Calculations on In2Ga5As5Sb2 in R3m with SevenNet-0 (machine-learned potential) yield a min. optical phonon freq. at Γ (imag. as negative) of 23.43 cm-1.

With PBEsol, we obtain for the Zr-Os-Co-Ga compound ZrOsCoGa in F-43m an elastic stiffness coefficient c44 of 94.27 GPa, a VRH Poisson's ratio of 0.322, a longitudinal wave speed cL in a polycrystal of 5.272 km/s, a transverse acoustic velocity vT in polycrystalline form of 2.703 km/s and an elastic Debye temperature θD of 369.2 K.

With HSE06, we obtain for Fe3Sn in P63/mmc (-0.5% biaxial strain in the (10-10) plane) a magnetic moment per atom of 2.2 Bohr magnetons per atom. Measurements on unstrained Fe3Sn (P63/mmc) find a saturation moment per atom of 1.7 μB (single crystal, 2 K, SQUID magnetometry).

Calculations on L10 NiFe in P4/mmm (sheared by +3.38% between the [100] and [001] axes) with HSE06 yield a theoretical electronic band gap of 0.0 eV.

Calculations on HgTlN3O6 in R3 with mTASK yield a theoretical electronic band gap of 1.9 eV.

Calculations on mercury beryllium sulfide (HgBe4S5) in I-4 with PBEsol yield a mean atomic volume of 16 A^3/atom.

Calculations on strontium zirconium ruthenium oxide (Sr2ZrRuO6) in I4/m with LDA (remark: doubtful: it includes the strain energy of another functional's geometry) yield a ΔHf of -2.9 eV per atom.

With HSE06, we obtain for stannite-type Cu2CdSiTe4 (under biaxial strain of +1.2% in the (110) plane) a lattice constant a of 6.166 Å, a lattice parameter c of 12.05 Å, a density of 5.643 g/cm3, a mean NN distance of 2.598 Å, a minimum distance from Cd to its nearest neighbors of 2.847 Å and a first-shell Cd bond distance (max.) of 2.869 Å. In experiments on unstrained Cu2CdSiTe4 (stannite, I-42m), a = 6.11, c = 11.811 Å (300 K) and the density is 5.86 g/cm³ (300 K, X-ray).

Calculations on the V-Zn-Cd-Sn compound VZnCd2Sn3 in C2/m with PBEsol (remark: not the ground state) yield a ΔHf of 0.2 eV per atom.

Calculations on Ba3Mg2Cu2Bi4 in P-3m1 with SevenNet-l3i5+D3(BJ) (machine-learned potential) yield a mean atomic volume of 32 A^3/atom.

Calculations on the Mn-Ni-Li compound MnNi2Li in Fm-3m with WC (remark: doubtful) yield an electronic DOS in a window of about ±0.2 eV centered on the Fermi energy of 0.356 states/eV per atom.

Calculations on Al8P7As in Fmm2 with GFN1-xTB (tight binding) yield a Hill-averaged shear modulus GH of 36.78 GPa, a VRH Young's modulus of 93.75 GPa, a VRH Poisson's ratio of 0.274, a HV (empirical estimate) of 5.554 GPa, a longitudinal wave speed cL in a polycrystal of 6.941 km/s and a transverse acoustic velocity vT in polycrystalline form of 3.870 km/s.

Calculations on the Ti-Mo-Ru compound TiMoRu2 in P4/mmm with PET-MAD-S 1.6 (machine-learned potential) yield a Hill-averaged shear modulus GH of 72.64 GPa, a VRH Young's modulus of 193.6 GPa, an elastic stiffness coefficient c11 of 308.7 GPa, an elastic stiffness coefficient c12 of 93.98 GPa, an elastic stiffness coefficient c13 of 163.1 GPa and an elastic stiffness coefficient c33 of 287.6 GPa.

With r²SCAN, we obtain for In2AlBN4 in Pm an avg. NN distance at the In site (4 neighbors) of 2.140 Å.

With PBE0@PBE, we obtain for a 2D form of tungsten molybdenum oxide (WMoO6) a theoretical electronic band gap of 3.6 eV.

Calculations on beryllium mercury selenide (Be3HgSe4) in P-43m with SevenNet-0 (machine-learned potential) yield a mean atomic volume of 21 A^3/atom.

Calculations on the Cu-In-Bi compound CuIn3Bi3 in Fmm2 with PBEsol yield a ΔHf of 0.1 eV per atom.

Calculations on the Co-Sn-Pb compound Co2Sn3Pb in Pn-3m with PET-OMat-S (machine-learned potential) yield a longitudinal wave speed cL in a polycrystal of 3.544 km/s, a transverse acoustic velocity vT in polycrystalline form of 1.735 km/s and an elastic Debye temperature θD of 211.6 K.

With r²SCAN, we obtain for Cs2LiFeCl6 in Fm-3m (remark: not the ground state; doubtful) a CBM effective mass of 3.65 m_0.

With PBEsol, we obtain for the Rh-Ni compound Rh3Ni5 in I-4m2 a magnetic moment per atom of 0.5 Bohr magnetons per atom.

Calculations on cobalt silicide (Co3Si) in P63/mmc (-1.5% uniaxial strain parallel to [1-100]) with r2SCAN+rVV10 yield an electronic DOS in a window of about ±0.2 eV centered on the Fermi energy of 0.890 states/eV per atom, a strain energy per atom of 2.935 meV/atom and a uniaxial stress (+ tensile, − compressive) of -6.278 GPa.

Calculations on the Pt-Al compound Pt2Al3 in P-3m1 with PBEsol yield a mean atomic volume of 16 A^3/atom.

With r2SCAN+SOC, we obtain for Na2TcFCl5 in I4mm a mean atomic volume of 23 A^3/atom.

With r²SCAN, we obtain for the Sc-Ni compound Sc3Ni in Cmcm (under biaxial strain of -4.5% in the (001) plane) an electronic DOS in a window of about ±0.2 eV centered on the Fermi energy of 1.113 states/eV per atom, a strain energy per atom of 33.33 meV/atom and a mean in-plane stress (negative in compression) of -5.735 GPa.